Compound & Symmetry & Case & Method & Remark & Result & lab value \\
\hline
Al₂SeS & #160 & free-standing 2D crystal, 4 layers & HSE06+D3(BJ) & doubtful & EA 3.86 eV & - \\
In₂Ga₂SSe₃ & #8 & - & PET-OMat-S+D3(BJ) (machine-learned potential) & - & volume 26.1 Å^3/atom & - \\
In₅NP₂As₂ & #8 & neutral In vacancy (site 5 of 5), 30-atom cell & DFT-PBEsol & doubtful & total magnetic moment per cell 0.333 μ_B; highest spin magnetic moment among all atomic sites 0.046 μ_B & - \\
W₃Mo₅N₈ & #8 & W-site Mn (site 1 of 3), 1 in 6 & DFT-PBE & doubtful & substitution energy 0.08 eV & - \\
CuIn₅Se₈ & #119 & In-site Co (6-fold site), 1 in 10 & DFT-PBEsol & - & N(E) within ~0.4 eV of E_F 0.248 states/eV per atom & - \\
Ru2N & R-3m & (11-20) surface, 5.5 Å film & DFT-PBE & - & surface energy σ 0.78 J/m^2 & - \\
K (110) & #229 & 7.4 Å film & vdW-DF2 & - & N(E) within ~0.2 eV of E_F 0.673 states/eV per atom & - \\
Li₂PtOsO₆ & #148 & - & DFT-PBE & - & N(E) within ~0.4 eV of E_F 0.425 states/eV per atom & - \\
WMoS₄ & #51 & neutral Cu interstitial, 24-atom cell, from the pure elements & rev-vdW-DF2 & - & ΔE_f 1.56 eV & - \\
Pb₂STe & #166 & S-site Se, 1 in 7 & PBE0@PBE & - & calculated largest energy gap near the Fermi level 1.628 eV; calculated gap between the highest occupied and lowest unoccupied levels 1.628 eV & - \\
Sr₂ZrRuO₆ & #87 & - & DFT (LDA) & - & N(E) within ~0.4 eV of E_F 0.352 states/eV per atom; spin polarization near the Fermi level -40.10 %; highest spin magnetic moment among all atomic sites 1.178 μ_B & - \\
Fe₃PtPdNi (010) & #38 & 7.4 Å film & DFT-PBEsol & - & E_vac − E_F 4.82 eV & - \\
MgZn₂O₃ & #4 & neutral O vacancy (site 2 of 3), 24-atom cell & DFT-PBEsol & - & calculated largest energy gap near the Fermi level 1.478 eV; calculated gap between the highest occupied and lowest unoccupied levels 1.478 eV & MgZn2O3 (alloy, P63mc): band gap = 3.99 eV (film, optical transmission) \\
LiRuGa₂ & - & (110) surface slab, about 11 Å thick, with Si for the outermost Ga & DFT-PBEsol & - & E_vac − E_F 4.21 eV & - \\
BN & #187 & free-standing 2D crystal, 1 layer & DFT (LDA) & - & EA 1.48 eV & BN (cubic, F-43m): electron affinity = -0.3 eV \\
MoNi & P4/mmm & (110) surface, 11.1 Å film & rSCAN & - & N(E) within ~0.2 eV of E_F 0.947 states/eV per atom & - \\